Computed values

[GGA-PBE] B2 IrAl (Pm-3m), (110) surface, 12.7 Å film (remark: doubtful: it includes the strain energy of another functional's geometry): γ_surf = 1.70 J/m²
[MACE-MPA-0 (machine-learned potential)] Mg2SiGeO6 (#146): mean atomic volume = 9.6 A^3/atom
[DFT-LDA] MoTe2 (#11), 2D sheet, 3L: workfunction = 4.71 eV [observed: MoTe2 (1T' (monoclinic), P21/m): work function 4.5 eV (film, UPS)]
[MACE-MPA-0 (machine-learned potential)] HfTi5N6 (#10), neutral titanium vacancy (site 3 of 3), supercell size: 24 atoms, reference: pure elements: energy of formation = 3.32 eV
[rev-vdW-DF2] WMoTe4 (#31), 2D sheet, number of layers: 1: D(E) averaged from about 0.2 eV below to about 0.2 eV above EF = 0.187 states/eV per atom
[GGA-PBEsol] Fe2CoPd (Pmma): theoretical density = 9.486 g/cm3, average distance from each atom to its closest neighbor = 2.434 Å, a-axis lattice constant = 5.622 Å, unit-cell edge length b = 2.742 Å, lattice parameter c = 12.58 Å, average distance from Pd to its 12 nearest neighbors = 2.673 Å
[WC] Al2InGaTe3Se (#71): mean atomic volume = 25.1 A^3/atom
[GGA-PBE] Ti3NbN4(110) surface (#123), 10.8 Å thick film: γ_surf = 1.16 J/m²
[HSE] Pb8Se5S3, 2D sheet (remark: doubtful: it includes the strain energy of another functional's geometry): mixing enthalpy ΔH_mix with respect to PbSe and PbS in the same 2D structure = 0.688 meV per atom
[GGA-PBEsol] Hf2ZrSn3N8 (#1): a-axis lattice constant = 6.507 Å, unit-cell edge length b = 6.507 Å, lattice parameter c = 6.507 Å
[r²SCAN] GeSb2Se4 (#166) (remark: doubtful: it includes the strain energy of another functional's geometry): formation energy from the elements = 0.02 eV/atom
[bond-order (force field)] Cd2ZnTe3 (#36) (remark: without LO-TO splitting): top zone-centre optical mode = 232 cm-1
[HSEsol] WSTe (P63mc), sheet, 4 layers: calculated bandgap = 0.00 eV
[r²SCAN] Ni2AuIn2(11-20) surface (#156), 6.4 Å thick film: D(E) averaged from about 0.2 eV below to about 0.2 eV above EF = 0.569 states/eV per atom
[r2SCAN+rVV10] Sr2PbMgNb2O9 (#164) (remark: doubtful): hole effective mass mh* harmonically averaged over directions = 1.395 m₀
[HSEsol] monoclinic HfO2 (P21/c), (001) surface, 7.8 Å film (remark: doubtful: the cells may differ in a second way, such as a distortion that only some of them made, so their differences needn't come from the stated change): calculated bandgap = 5.74 eV [observed: bulk HfO2 (monoclinic, P21/c): band gap 5.7 eV]